Ga2Al2BAs5 (R3m); SevenNet-0 (machine-learned potential); volume: 21.5 Å³ per atom
Mn3Co2IrSi6 (C2/m); r2SCAN+rVV10; density of states within about 0.4 eV of the Fermi level: 0.289 states/eV per atom
NbCo3Ni2 (P4/mmm); WC; calculated band gap: 0.00 eV
Hf-Zr-Sc-Nb compound Hf$_2$ZrScNb$_4$ (Cm, no. 8); PET-OMAD-S (machine-learned potential); volume: 19.6 Å³ per atom
FeIr4In3 (P4/mmm), -2.4% biaxial strain in the (001) plane; GGA-PBEsol (remark: doubtful); magnetocrystalline anisotropy (positive for an easy axis): 0.492 meV/atom; magnetocrystalline anisotropy per volume (positive for an easy axis): 5.077 MJ/m³
Hf-Rh-Pd-Al compound Hf$_3$Rh$_2$PdAl$_3$ (P$\bar{6}$2m, no. 189), under biaxial strain of -3% in the (0001) plane; GGA-PBEsol; density of states within about 0.2 eV of the Fermi level: 0.498 states/eV per atom; mean in-plane stress, positive in tension: -4.402 GPa
magnesium vanadium oxide (MgV$_5$O$_{12}$) (C2, no. 5), +1% uniaxial strain parallel to [100]; MACE-MPA-0 (machine-learned potential); energy relative to the unstrained cell: 0.215 meV/atom; uniaxial stress, positive in tension: 0.493 GPa
Cr2FeGaN (P4/mmm), +2.4% biaxial strain in the (001) plane; HSE; calculated band gap: 0.00 eV
Mg-Sc-Ni compound MgSc$_2$Ni (P4/mmm, no. 123); GGA-PBEsol; formation energy: -0.28 eV per atom
Co-Cu-Sn compound Co$_2$CuSn$_4$ (C2/m, no. 12); PET-OMat-S (machine-learned potential); lowest optical phonon at the zone centre (negative if imaginary): 40.50 cm⁻¹
Yb-Pd-Pt compound YbPd$_2$Pt (P4/mmm, no. 123), under biaxial strain of +0.8% in the (001) plane; HSE (remark: doubtful: the average over energy may be far from the value at the Fermi level itself, and can even change the other way); density of states within about 0.2 eV of the Fermi level: 1.085 states/eV per atom
C$_6$H$_{10}$F$_6$N$_2$Si (P2/c, no. 13), under 4 GPa pressure; HSE06+D3; electron effective mass: 1.69 electron masses
Hf5Mn4Cu (P4/mmm), -2.4% uniaxial strain along [110]; GGA-PBEsol; magnetic moment: 0.19 μB per atom
cubic TiAl$_3$; HSE; density of states within about 0.2 eV of the Fermi level: 0.507 states/eV per atom; mean Fermi velocity: 5.712 10⁵ m/s; shear modulus (Hill average): 76.83 GPa; Young's modulus (Hill average): 188.5 GPa; elastic constant C11: 209.5 GPa; elastic constant C12: 67.52 GPa; vs expt.: TiAl3 (DO_22, I4/mmm): Young's modulus = 216 GPa (298 K); TiAl3 (tI8, I4/mmm): shear modulus = 93 GPa (polycrystal, average of single-crystal constants)
Al8 As5 P1 Sb2 (R3m, no. 160), under biaxial strain of -0.5% in the (11$\bar{2}$0) plane; GGA-PBEsol; volume: 23.9 Å³ per atom
copper indium selenide (CuInSe$_2$) (R$\bar{3}$m, no. 166); HSE; volume: 20.4 Å³ per atom; vs expt.: CuInSe2 (I-42d): volume = 24.24 Å³/atom (diffraction)